Calculations on InGaAl2N4 (R-3m, no. 166) (-3% uniaxial deformation along [0001]) with PET-OMAD-S+D3(BJ) (machine-learned potential) yield a volume per atom of 9 Å³/atom.

Calculations on BiPTe (C2/m, no. 12) (1 GPa) with rev-vdW-DF2 (remark: doubtful) yield a volume per atom of 28 Å³/atom.

Calculations on Mg2CdSe3 (Cc, no. 9) with LDA yield a volume per atom of 26 Å³/atom.

With r²SCAN, we obtain for ordered InAs0.8Sb0.2 (R3m, no. 160) (+0.75% uniaxial deformation along [11-20]) a volume per atom of 30 Å³/atom.

With PET-OMat-S (machine-learned potential), we obtain for SnPbSi2 (R3m, no. 160) a volume per atom of 29 Å³/atom.

Calculations on Cs4AuCuAs2 (C2/m, no. 12) (-0.75% uniaxial deformation along [100]) with PBEsol yield a volume per atom of 34 Å³/atom.

With LDA, we obtain for rock-salt CaTe a volume per atom of 30 Å³/atom. Measurements on CaTe (Fm-3m) find a volume of 31.93 Å³/atom (diffraction).

With TM, we obtain for La2GaTe (P4/mmm, no. 123) a volume per atom of 32 Å³/atom.

With PBEsol+D4+SOC, we obtain for FrRb3Br4 (Cmmm) a volume per atom of 41 Å³/atom.

Calculations on IrRh (Pmmn) with MACE-MPA-0 (machine-learned potential) yield a volume per atom of 14 Å³/atom.

With r²SCAN, we obtain for Zr3Sc3Ru2Pd4 (I4/mmm) (-1.6% biaxial strain in the (110) plane) a volume per atom of 17 Å³/atom.

With PBEsol, we obtain for ZnC4H4SeS3 (P1) a volume per atom of 17 Å³/atom.

Calculations on beta-Y2Si2O7 (C2/m) (-0.75% biaxial strain in the (100) plane) with PBEsol yield a volume per atom of 13 Å³/atom. Experiment gives unstrained Y2Si2O7 (C2/m) a volume of 12.91 Å³/atom (100 K, diffraction).

Calculations on Sr3MgCo2O6 (C2, no. 5) with r2SCAN+rVV10 (remark: not the ground state) yield a volume per atom of 15 Å³/atom.

With HSE06, we obtain for SrCaAu2Ga2 (P-3m1, no. 164) (-1.5% uniaxial deformation along [1-100]) a volume per atom of 23 Å³/atom.

Calculations on AuInSn2 (P4mm, no. 99) with r²SCAN yield a volume per atom of 24 Å³/atom.

Calculations on SrAl2O4 (Pnma) (at 2.5 GPa) with HSE06 yield a volume per atom of 10 Å³/atom. Experiment gives SrAl2O4 (P21) at ambient pressure a volume of 13.71 Å³/atom (diffraction).

Calculations on ZrNi3 (Fmmm, no. 69) with EAM (force field) yield a volume per atom of 13 Å³/atom. In experiments on ZrNi3 (P63/mmc), the volume is 13.13 Å³/atom (diffraction).

With rSCAN, we obtain for Ge3Si (Pmma) a volume per atom of 22 Å³/atom.

With PET-OMAD-S (machine-learned potential), we obtain for Cd4S3Se (Cm) a volume per atom of 26 Å³/atom.

Calculations on BeCd3Se4 (I-42m) with PET-OMat-S (machine-learned potential) yield a volume per atom of 26 Å³/atom.

Calculations on Ga3B2P5 (Imm2, no. 44) with MS1 yield a volume per atom of 16 Å³/atom.

With r²SCAN, we obtain for Mg2NbO3 (C2/m, no. 12) a volume per atom of 10 Å³/atom.

Calculations on marcasite-type OsSb2 with r²SCAN yield a volume per atom of 22 Å³/atom. Experimentally, it has a volume of 21.24 Å³/atom (298 K, diffraction).